Computed values

formula, space group, functional, remark, net magnetic moment [μB/atom], observed
As₈NaO₃₂Sr₃Zr₄, P1, r²SCANh, the magnetic order is undecided, 0.02, -
B2 W₀.₅Mo₀.₅, -, r²SCAN, -, 0.00, -
manganese gallium silicide Mn₂Ga₂Si, P3̄m1, r²SCAN, the magnetic order is undecided, 0.95, -
GePb₂Te₃, P3m1, r²SCAN+rVV10, -, 0.00, -
Mg2O(SO4), C2/m, r²SCAN+rVV10, -, 0.00, -
I₂Li₄O, I4/mmm, r²SCAN+rVV10, -, 0.00, -
GeMg₂P₄Sn, I4̄, r²SCAN+rVV10, -, 0.00, -
hafnium tungsten boride Hf₄₄WB₉₀, Cmmm, r²SCAN, -, 0.00, -
V-Fe-Pt compound V₂Fe₃Pt₃, Pmmm, r²SCAN, -, 0.47, -
CuMn₆O₂₄P₇, P2₁/m, r²SCANh, -, 0.00, -
FeIn24Si11S36, P1, r²SCAN+rVV10, the magnetic order is undecided, 0.06, -
AgBiW2O8, C2/m, r²SCAN, -, 0.00, -
Ag₁₆PtSe₈Sn₇Te₁₆, Pm, r²SCAN+rVV10, -, 0.00, -
HoCo2Ga3, Cmcm, r²SCAN, 4f moments left out, 0.00, -
V-Ru compound VRu₃, P6₃/mmc, r²SCAN, -, 0.08, -
hafnium telluride HfTe₄, P2₁/m, r²SCAN, -, 0.00, -
LaMg4Al2, P42/mnm, r²SCAN, -, 0.00, -
K₄O₄Te, P1̄, r²SCAN, -, 0.00, -
As₂S₂Se, R3̄m, optB86b-vdW, -, 0.00, -
Cu₁₆HgS₃₂Si₈Zn₇, Cm, r²SCANh, -, 0.00, -
HfTa2Te6, P-31m, vdW-DF-cx, -, 0.00, -
AgInSSe, Cc, r²SCAN+rVV10, -, 0.00, -
zinc beryllium rhodium sulfide Zn₇Be₈RhS₁₆, P1, r²SCAN, the magnetic order is undecided, 0.09, -
sodium iron oxide NaFeO₂, P4₁2₁2, HSE06, -, 0.00, "NaFeO2 (R-3m): saturation moment per atom = 1.25 μB (in a saturating field, pulsed-field magnetization to 25 T)"